Calculated properties

| compound | symmetry | system | theory | result | experiment |
|---|---|---|---|---|---|
| PtPdCo2 | C2/m | - | LDA | density of states within about 0.2 eV of the Fermi level 1.089 states/eV per atom; mean Fermi velocity 3.114 10⁵ m/s; spin polarisation near the Fermi level -67.84 %; largest spin moment on one atom 1.828 μB | - |
| HfZrN2 | C2/m | C2/m order | LAK | density of states within about 0.4 eV of the Fermi level 0.298 states/eV per atom | - |
| rock-salt GeC | Fm-3m, #225 | - | r2SCAN | volume 10.3 Å³/atom | - |
| hexagonal MoP | - | (0001) biaxial strain, ε = -0.8% | PBE | density of states within about 0.2 eV of the Fermi level 0.385 states/eV per atom; mean Fermi velocity 6.267 10⁵ m/s; energy relative to the unstrained cell 2.283 meV/atom; mean in-plane stress, positive in tension -3.056 GPa | - |
| monoclinic ordered W0.5Mo0.5S0.5Se1.5 | Cm, #8 | - | PBE | hole mass (harmonic mean over directions) 0.840 m_e | - |
| cubic K2TlScBr6 | Fm-3m, #225 | external pressure of 2 GPa | PBEsol | mean electron effective mass 0.94 m_e | - |
| monoclinic In5AlPSb5 | Cm, #8 | uniaxially strained by +2% along [100], zero transverse strain | LDA | mean distance to the nearest neighbour 2.684 Å; shortest distance from P to its first shell of neighbours 2.573 Å; longest distance from P to its first shell of neighbours 2.639 Å | - |
| orthorhombic SiO2 | C222_1, #20 | +1% uniaxial deformation along [001] | PET-OMAD-S (machine-learned potential) | volume 15.5 Å³/atom | unstrained SiO2 (C2221): volume = 15.08 Å³/atom (diffraction) |
| Lu2ScAlO6 | I4/m | at 4 GPa | r2SCAN | volume 10.7 Å³/atom | - |
| tetrataenite (NiFe) | - | input structure: Cmmm, No. 65 | r2SCAN | net magnetic moment 1.75 μB/atom | NiFe (alloy, Fm-3m): saturation moment per atom = 1.64 μB (magnetic induction) |
| orthorhombic InBAsSb | Pmm2, #25 | - | PBEsol | density of states within about 0.2 eV of the Fermi level 0.444 states/eV per atom; mean Fermi velocity 6.452 10⁵ m/s | - |
| trigonal WNbSe2Te2 | P3m1, #156 | - | PBE+D3(BJ) | density 8.413 g/cm³; mean distance to the nearest neighbour 2.630 Å; lattice constant a 3.451 Å; lattice constant c 13.20 Å; mean distance from the Nb site to its 6 nearest neighbours 2.680 Å | - |